DFT results

Compound; Symmetry; Case; Theory; Result; experimental value
Ba4Sr3O2(O2)5; C2/m; -; HSE; formation enthalpy -2.00 eV atom⁻¹; -
Mg2CrV6O12; Cc; -; HSE; V/N 10.7 Å³ per atom; -
La3BN; Pnma; -; r²SCAN; formation enthalpy -0.58 eV atom⁻¹; -
Al7Te10; R32; neutral Al vacancy; r²SCAN+rVV10; ΔM_tot per vacancy 0.95 μB; -
(105)-oriented Cu4Be surface; I4/mmm; slab: large; BEEF-vdW, on RPBE's structures; "adsorption energy ΔE_Cl calculated with the BEEF-vdW functional -1.25 eV; adsorption energy ΔE_ads of OH calculated with the BEEF-vdW functional -1.13 eV; BEEF-vdW adsorption energy difference E_ads(Cl) − E_ads(OH) -0.12 eV"; -
B2S3; R-3; -; HSE; theoretical VBM–CBM gap 1.78 eV; B2S3 (phase not stated): band gap = 3.7 eV
KSc12Mg12B42; P-62m; -; r²SCAN+rVV10; formation enthalpy -0.54 eV atom⁻¹; -
Ca3SiO; C2/c; -; HSE; theoretical VBM–CBM gap 1.08 eV; Ca3SiO (Pnma): band gap = 0.87 eV (powder, diffuse reflectance)